Task: estimate the r2SCAN result for SiCO4 (P2_1, monoclinic) (+0.8% biaxial strain in the (010) plane).
Answer: unit-cell parameter a 4.392 Å, b-axis length 7.440 Å, unit cell dimension c 4.517 Å, density ρ 2.679 g/cm3, average nearest-neighbor distance 1.414 Å and shortest C–neighbor distance in the first coordination shell 1.365 Å

Task: estimate the PBE+U result for Rb4V2O5 (P2_1/c, monoclinic).
Answer: volume 20.1 Å3/atom

Task: estimate the GFN1-xTB (tight binding) result for cubic InAs (F-43m, cubic) (+3% biaxial strain in the (110) plane, other dimensions held).
Answer: lowest zone-center optical phonon frequency (negative if imaginary) 202.5 cm^-1

Task: estimate the PBEsol result for alpha-WO3 (P4/nmm, tetragonal).
Answer: modulus of rigidity (Hill average) 100.1 GPa, modulus of elasticity (Hill average) 255.0 GPa, E − E(P4/ncc) 1.35 meV per atom, ν_VRH 0.273 and longitudinal wave velocity of the polycrystalline aggregate 6.818 km s⁻¹

Task: estimate the MACE-MPA-0 (machine-learned potential) result for LiNbO2 (P6_3/mmc, hexagonal) (+1% biaxial strain in the (0001) plane, other dimensions held) (remark: without LO-TO splitting).
Answer: ω_max(Γ) 523 cm^-1

Q: What does MACE-MPA-0 (machine-learned potential) give for MnFePt2Ni4 (C2/m, monoclinic)?
A: The formation energy per atom is -0.17 eV/atom.

Q: What does B3LYP give for tetragonal zircon BiVO4 (I4_1/amd, tetragonal)?
A: The theoretical E_g^dir is 4.143 eV.

Q: What does r2SCAN give for Ta (Im-3m) (at 6 GPa)?
A: The theoretical bandgap energy is 0.00 eV.
In experiments on Ta (Im-3m) at ambient pressure, the band gap is 0 eV (a metal, no gap).

Task: estimate the rVV10 result for Sc2Ge2Te5 (P-3m1, trigonal) (-2% biaxial strain in the (0001) plane).
Answer: volume 29.0 Å3/atom

Task: estimate the PBEsol result for ordered PtGe0.125Si0.875 (Pm, monoclinic) (+1.5% shear strain between [100] and [001]).
Answer: average nearest-neighbor distance 2.426 Å, shortest Ge–neighbor distance in the first coordination shell 2.474 Å and distance from germanium to the furthest atom in its first coordination sphere 2.894 Å

Q: What does PBEsol give for Ni3Sn4 (C2/m, monoclinic) (-3% biaxial strain in the (100) plane)?
A: The volume is 17.0 Å3/atom.
In experiments on unstrained Ni3Sn4 (C2/m), the volume is 17.86 Å³/atom (diffraction).

Q: What does PBE give for Hf2NbCN2 (P-3m1, trigonal)?
A: The electronic DOS in a window of about ±0.2 eV centered on the Fermi energy is 0.310 states/eV per atom.

Task: estimate the PBEsol result for LiNbCl6 (R-3, rhombohedral).
Answer: m_h* (harmonic average over directions) 1.402 mₑ, modulus of rigidity (Hill average) 10.55 GPa, modulus of elasticity (Hill average) 25.37 GPa, second-order elastic constant C11 24.85 GPa and second-order elastic constant C12 4.86 GPa

Q: What does MS2 give for LiNi3Cu3Sn (Amm2) (remark: doubtful: it includes the strain energy of another functional's geometry)?
A: The formation energy per atom is -0.04 eV/atom.

Task: estimate the PBE0 result for YCd2InO5 (P6_3/mmc, hexagonal).
Answer: theoretical E_g^dir 3.122 eV

Task: estimate the PBE result for HfZrTiN3 (P3m1) (-0.5% uniaxial strain along [0001]).
Answer: theoretical bandgap energy 0.00 eV